Simulation summary

DFT (PBEsol) gives Sr4SiGeO8 in F222 a wavenumber of the lowest-lying optical phonon at the Brillouin zone centre (negative if imaginary) of 69.92 1/cm.

DFT (PBEsol) gives SbSO in I4/mmm ([110] axis strained uniaxially by +1%) a wavenumber of the lowest-lying optical phonon at the Brillouin zone centre (negative if imaginary) of -56.20 1/cm.

SevenNet-0 (machine-learned potential) gives Y4MgZn in P4/mmm a wavenumber of the lowest-lying optical phonon at the Brillouin zone centre (negative if imaginary) of 40.07 1/cm.

DFT (PBEsol) gives NaGeO6I in P312 (-1% biaxial strain in the (0001) plane) a wavenumber of the lowest-lying optical phonon at the Brillouin zone centre (negative if imaginary) of 149.1 1/cm.

HISS+SOC gives Rb2AuH5 in I4mm a wavenumber of the lowest-lying optical phonon at the Brillouin zone centre (negative if imaginary) of 62.58 1/cm.

hybrid DFT (HSE06) gives InAlP2 in P-4m2 (at 2 GPa) a wavenumber of the lowest-lying optical phonon at the Brillouin zone centre (negative if imaginary) of 63.47 1/cm.

HISS gives NbPd2Cu in P4/mmm (remark: doubtful: it relaxed to a cell whose proportions differ from the given one's by over 8%) a wavenumber of the lowest-lying optical phonon at the Brillouin zone centre (negative if imaginary) of 113.4 1/cm.

PET-OMat-S (machine-learned potential) predicts that Hg7S2Se2Te3 in R3m has a wavenumber of the lowest-lying optical phonon at the Brillouin zone centre (negative if imaginary) of 12.86 1/cm.

DFT (r2SCAN) predicts that Ga4N3As in P3m1 ([1-100] axis strained uniaxially by -3%) has a wavenumber of the lowest-lying optical phonon at the Brillouin zone centre (negative if imaginary) of 54.44 1/cm.

hybrid DFT (HSE06) predicts that Nb5Mo3 in P4/mmm has a wavenumber of the lowest-lying optical phonon at the Brillouin zone centre (negative if imaginary) of 44.58 1/cm.

PET-OMat-S (machine-learned potential) predicts that α-elemental bismuth ([1-100] axis strained uniaxially by +3%) (remark: doubtful: it relaxed to a cell whose proportions differ from the given one's by over 8%) has a wavenumber of the lowest-lying optical phonon at the Brillouin zone centre (negative if imaginary) of 69.78 1/cm.

DFT (r2SCAN) gives ScAl4As5 in I-4 a wavenumber of the lowest-lying optical phonon at the Brillouin zone centre (negative if imaginary) of 99.04 1/cm, an orientationally averaged electronic relative permittivity εr,∞ of 8.494, an orientationally averaged refractive index in the long-wavelength limit of 2.914 and a ne − no of 0.003.

DFT (r2SCAN) predicts that In4AsP3 in Cm has a wavenumber of the lowest-lying optical phonon at the Brillouin zone centre (negative if imaginary) of 48.82 1/cm.

DFT (PBEsol) predicts that BaSrAgBi in F-43m (+1.5% biaxial strain in the (111) plane) has a wavenumber of the lowest-lying optical phonon at the Brillouin zone centre (negative if imaginary) of 46.79 1/cm.

DFT (r2SCAN) predicts that Li7TaO6 in R3 (under biaxial strain of -2.25% in the (11-20) plane, other dimensions fixed) has a wavenumber of the lowest-lying optical phonon at the Brillouin zone centre (negative if imaginary) of 192.3 1/cm, an orientationally averaged electronic relative permittivity εr,∞ of 3.252 and an orientationally averaged refractive index in the long-wavelength limit of 1.803.

BEEF-vdW predicts that KGaTe2 in I4/mcm has a wavenumber of the lowest-lying optical phonon at the Brillouin zone centre (negative if imaginary) of 50.05 1/cm.

PET-OMAD-S (machine-learned potential) predicts that Tl2AsBi in I-42d (remark: metallic, and in good metals electrons carry most of the heat; the lattice part leaves out scattering by electrons, so may be too high) has a wavenumber of the lowest-lying optical phonon at the Brillouin zone centre (negative if imaginary) of 14.08 1/cm, an average lattice thermal conductivity at 300 K of 0.456 W/(m K), an in-plane (⊥ c) lattice thermal conductivity at 300 K of 0.485 W/(m K), a κL along the c axis at 300 K of 0.397 W/(m K) and a mean phonon thermal conductivity κph at 300 K, excluding phonon-isotope scattering of 0.456 W/(m K).

PET-OMAD-S (machine-learned potential) gives Ga5P3Sb2 in Imm2 a wavenumber of the lowest-lying optical phonon at the Brillouin zone centre (negative if imaginary) of 47.55 1/cm, an average lattice thermal conductivity at 300 K of 14.19 W/(m K) and a mean phonon thermal conductivity κph at 300 K, excluding phonon-isotope scattering of 14.51 W/(m K).

optB86b-vdW gives argon in P6_3/mmc (3 GPa) a wavenumber of the lowest-lying optical phonon at the Brillouin zone centre (negative if imaginary) of 67.58 1/cm.

DFT (r2SCAN) gives In4BP5 in R3m a wavenumber of the lowest-lying optical phonon at the Brillouin zone centre (negative if imaginary) of 40.50 1/cm.

DFT (PBEsol) gives YInS2 in R-3m a wavenumber of the lowest-lying optical phonon at the Brillouin zone centre (negative if imaginary) of 45.53 1/cm, an orientationally averaged electronic relative permittivity εr,∞ of 8.894, a mean linear expansion coefficient α at 300 K of 21.23 ppm/K, a linear thermal expansivity normal to the c-axis at 300 K of 12.09 ppm/K, a CTE ∥ c at 300 K of 39.51 ppm/K and a mode-averaged Grüneisen parameter at T = 300 K of 1.912.

DFT (PBEsol) gives Ge2Sn4Se5Te in P3m1 (-1.5% biaxial strain in the (11-20) plane, other dimensions held) a wavenumber of the lowest-lying optical phonon at the Brillouin zone centre (negative if imaginary) of 29.76 1/cm.

hybrid DFT (HSE06) gives LaScGe2O7 in C2 a wavenumber of the lowest-lying optical phonon at the Brillouin zone centre (negative if imaginary) of 81.53 1/cm.

EAM (force field) predicts that Zr2CoNi in P21/m (+1% biaxial strain in the (001) plane) (remark: doubtful: it relaxed to a cell whose proportions differ from the given one's by over 8%) has a wavenumber of the lowest-lying optical phonon at the Brillouin zone centre (negative if imaginary) of 34.63 1/cm.

DFT-LDA gives Zr3Mo in Immm a wavenumber of the lowest-lying optical phonon at the Brillouin zone centre (negative if imaginary) of -28.87 1/cm.

EAM (force field) gives Fe2Cu3 in I4/mmm a wavenumber of the lowest-lying optical phonon at the Brillouin zone centre (negative if imaginary) of 92.51 1/cm.

DFT (PBEsol) gives NaIrF6 in R-3 (uniaxial [1-100] strain of +3%, laterally clamped) (remark: doubtful: it relaxed to a cell whose proportions differ from the given one's by over 8%) a wavenumber of the lowest-lying optical phonon at the Brillouin zone centre (negative if imaginary) of 41.29 1/cm.

DFT (PBEsol) predicts that half-Heusler YPdSb has a wavenumber of the lowest-lying optical phonon at the Brillouin zone centre (negative if imaginary) of 149.6 1/cm, an average lattice thermal conductivity at 300 K of 8.276 W/(m K) and a mean phonon thermal conductivity κph at 300 K, excluding phonon-isotope scattering of 8.480 W/(m K). Experiment gives it a thermal conductivity of 2.4 W/(m K) (300 K, lattice part).

PET-OMAD-S (machine-learned potential) predicts that Ta3In in P4/mmm has a wavenumber of the lowest-lying optical phonon at the Brillouin zone centre (negative if imaginary) of 119.7 1/cm.

DFT (PBEsol) predicts that Mg2SeTe in R-3m ([1-100] axis strained uniaxially by +0.5%) has a wavenumber of the lowest-lying optical phonon at the Brillouin zone centre (negative if imaginary) of 76.81 1/cm, an average lattice thermal conductivity at 300 K of 2.664 W/(m K), an in-plane (⊥ c) lattice thermal conductivity at 300 K of 2.482 W/(m K), a κL along the c axis at 300 K of 3.029 W/(m K) and a mean phonon thermal conductivity κph at 300 K, excluding phonon-isotope scattering of 2.699 W/(m K).

GAM predicts that CdZn4Se4Te in R3m (2 GPa) has a wavenumber of the lowest-lying optical phonon at the Brillouin zone centre (negative if imaginary) of 28.37 1/cm.

DFT (PBEsol) predicts that Hg4SSe2Te in P-4m2 has a wavenumber of the lowest-lying optical phonon at the Brillouin zone centre (negative if imaginary) of 15.90 1/cm.